Au₂Mg₂Ba (I4/mmm, #139); DFT (PBEsol); bulk resistivity at room temperature 13.9 μΩ-cm
SnCl₃ (R-3, #148); optB88-vdW; formation energy from the elements -1.01 eV atom⁻¹
Zn₂PdLaCa (Imm2, #44), -1.2% biaxial strain in the (100) plane; SevenNet-l3i5 (machine-learned potential); energy relative to the unstrained structure 1.627 meV per atom; mean in-plane stress (negative in compression) -0.990 GPa
Al₅In₂Sb₄As₃ (R3m, #160), at 2 GPa; hybrid DFT (HSE06); softest optical mode frequency at q = 0 (negative if unstable) 28.18 cm^-1
PtSi₂ (Fm-3m, #225); optB88-vdW; cell volume per atom 16.6 A^3/atom
FeSeS (Pmn21); vdW-DF-C09; hole effective mass (harmonic mean over directions) 0.859 mₑ
NbTiGe (I4/mmm, #139), on the lattice of TiVGe; optB86b-vdW; calculated E_gap 0.00 eV
Ga₂Cd₃MgCa₆ (I4mm, #107); DFT (LDA); calculated E_gap 0.00 eV
CaPdO3 (C2/m); DFT (PBEsol); formation energy from the elements -1.46 eV atom⁻¹
ScHf2N2 (Immm); DFT (r2SCAN); mass per unit volume 10.17 g/cm3; average nearest-neighbor distance 2.224 Å; a-axis lattice constant 3.248 Å; lattice parameter b 4.446 Å; c 9.723 Å; mean bond length between the Hf site and its 4 nearest neighbours 2.216 Å
In₃CuSb₂Te₂ (P-4m2, #115), -3% uniaxial strain along [100]; DFT (LDA); calculated E_gap 0.00 eV
SiGe (P-6m2), at 3 GPa; DFT (r2SCAN); a-axis lattice constant 3.862 Å; c 6.384 Å; mass per unit volume 4.055 g/cm3; average nearest-neighbor distance 2.355 Å; smallest first-neighbour distance of silicon 2.341 Å; longest Si bond length in the first coordination shell 2.370 Å
Sn₄Ge₇Si (P3m1, #156), -1% biaxial strain in the (0001) plane; MACE-MPA-0 (machine-learned potential) (remark: without LO-TO splitting); ω_max(Γ) 321 cm^-1
Sn₂Sc₂Y₂N (I4/mmm, #139); PET-OMat-S (machine-learned potential); formation energy from the elements -1.14 eV atom⁻¹
eta-Ti₃N₂ (R-3m, #166); hybrid DFT (HSE06) (remark: without LO-TO splitting); ω_max(Γ) 568 cm^-1
Hf4NbVC6 (C2/m); HISS; electronic density of states near the Fermi level (within about 0.4 eV) 0.212 states/eV per atom
RbCsAuBi (Ama2); DFT (PBEsol); B0 13 GPa
CdP₄ (P2₁/c, #14); r2SCAN+D4; calculated minimum direct energy gap 0.745 eV; vs experimental value: optical gap 1.0 eV (monoclinic, polycrystal, 300 K, optical absorption edge)
GaCuCa₂ (Fm-3m, #225); PET-OMat-S (machine-learned potential); speed of sound (longitudinal, polycrystalline) 3.933 km/s; S-wave velocity of the polycrystalline material 2.066 km/s; Debye temperature from elastic constants 239.8 K
WAs₂ (P6₄22, #181); HISS; cell volume per atom 15.7 A^3/atom
WAlS3O (P-1); AM05; formation energy from the elements -0.83 eV atom⁻¹
LiTaO2 (P63/mmc); DFT (PBEsol); hole effective mass (harmonic mean over directions) 0.649 mₑ; Hill-averaged shear modulus GH 115.4 GPa; E_VRH 283.1 GPa; elastic modulus C11 478.7 GPa; elastic modulus C12 119.2 GPa; elastic modulus C13 48.72 GPa
tau-MnAl (P4/mmm), +0.5% uniaxial strain along [100]; DFT (r2SCAN); c 3.637 Å; mass per unit volume 5.048 g/cm3; average nearest-neighbor distance 2.648 Å; smallest first-neighbour distance of manganese 2.648 Å; longest Mn bond length in the first coordination shell 2.728 Å; avg. transverse strain εT -0.184 %; vs experimental value: unstrained MnAl (P4/mmm): a = 2.773, c = 3.608 Å (powder, synchrotron X-ray diffraction); unstrained MnAl (τ (L1_0), P4/mmm): density 5.2 g/cm³
NiCu2In (P4/mmm); DFT (r2SCAN); B0 146 GPa